Calculated properties

formula	symmetry	functional	result	lab value
beta-Ag3VO4	-	HSE06	highest Γ-point phonon frequency without LO–TO splitting (HSE06) 836 cm⁻¹; HSE06 integrated intensity of the strongest infrared band 3308 km/mol per formula unit; total IR intensity per unit volume (HSE06) 45.51 km/mol per Å³; HSE06-calculated ratio of the strongest infrared line's strength to the summed strength of all lines 58 %; position of the strongest IR peak (HSE06) 744 cm⁻¹	Ag3VO4 (C2/c): highest zone-centre phonon 822 cm⁻¹ (powder, 295 K, Raman spectroscopy)
CsCd4P3	P4/mmm	r2SCAN+rVV10	modulus of rigidity 20 GPa; elastic modulus (E) 51 GPa	-
Tl2Ca3I8	R-3m	HSE06	theoretical min. direct gap 4.39 eV; theoretical Eg (with SOC) 3.75 eV	-
FeCo3Al2	P-3m1	revTPSS	mass density 7.10 g/cm^3; density of states at the Fermi energy 0.25 per eV per atom	-
fluorite ThO2	-	HSE06	magnetization M 0.0 μ_B/atom	-
Na2Lu2B2TeO10	P21/c	r2SCAN	mass density 5.91 g/cm^3; energy relative to the most stable decomposition products -27 meV atom⁻¹; cohesive energy per atom 5.80 eV per atom	-
spinel MnCr2S4	Fd-3m	r2SCAN	largest local moment 4.14 μ_B; saturation magnetisation μ_0M_s 0.54 T; energy change from FM to the most stable non-FM ordering -5 meV per magnetic atom	ordered moment 4.7 μB (powder, for Mn, 4.2 K, neutron diffraction), saturation moment per atom 0.1757 μB (single crystal, 1.8 K, SQUID magnetometry)
Pr2PdGa7	P-4m2	PBEsol	ρλ product 21.6 10⁻¹⁶ Ω m²; ρλ along the best axis 18.8 10⁻¹⁶ Ω m²; ρ0λ along the worst transport axis 30.8 10⁻¹⁶ Ω m²; degree of current spin polarization (negative when minority-spin dominated) 0.00 %	-
LaCoSiN	P4/nmm	r2SCAN	theoretical band gap Eg 0.0 eV	-
Ti3Ni2Zn3	R-3m	r2SCAN	modulus of rigidity 46 GPa; elastic modulus (E) 125 GPa	-
Ba2ZnS3	Pnma	r2SCAN's bands fitted to HSE06's (with spin-orbit coupling)	SOC-included HSE06 gap of the input bands 2.88 eV	-
MgTi4N5	I4/m	anisotropic Eliashberg theory in r2SCAN	anisotropic Migdal–Eliashberg critical temperature Tc calculated with r²SCAN 2.7 K	-
Zn8Te7Se	P-42m	r2SCAN+rVV10	V/N 27 Å³/atom	-
Sc2WO6	P42/mnm	r2SCAN	r2SCAN phonon thermal conductivity in the a direction at 300 K from Boltzmann transport theory 10.42 W/(m K); κL along b at 300 K (r2SCAN, phonon BTE) 10.42 W/(m K); c-axis κ_lat at 300 K from first-principles Boltzmann transport (r²SCAN) 9.51 W/(m K); mean free path above which phonons carry half of the heat at 300 K (Boltzmann transport, r²SCAN) 54.5 nm; isotope-pure κph at T = 300 K, averaged over directions (BTE, r2SCAN) 10.16 W/(m K); proportion of heat-carrying phonon scattering due to four-phonon interactions in an r2SCAN BTE calculation at 300 K 7.4 %	-
Bi3AsTe3S3	P1	rev-vdW-DF2	V/N 30 Å³/atom	-
Fe3AlC	R-3m	r2SCAN, with independent particles	imaginary refractive index k of the film at 248 nm 2.22; real part of the film's complex refractive index at 248 nm 2.25	-